| Formula | Symmetry | measured | Theory | E$_{f}$ [eV per atom] |
|---|---|---|---|---|
| SrMg$_{6}$Sn$_{6}$ | Immm | - | r²SCAN | -0.20 |
| Y8P3Te3S | R-3m | - | r2SCAN+rVV10 | -1.72 |
| Sc4OsCd3 | P4/mmm | - | r²SCAN | -0.40 |
| Sc10B2Br15 | P-1 | - | r²SCAN | -1.66 |
| La2Sb | P4/nmm | La2Sb (I4/mmm): formation enthalpy -293.8 kJ/mol, or -1.015 eV/atom (300 K, direct-reaction isoperibol calorimetry) | r2SCAN+rVV10 | -1.05 |
| Na$_{2}$SrNpBr$_{8}$ | P2/m | - | r2SCAN+U | -1.85 |
| BaPt2Ga | Pmmn | - | r²SCAN | -0.87 |
| Ta$_{2}$Te$_{3}$S | P-1 | - | r2SCAN+rVV10 | -0.59 |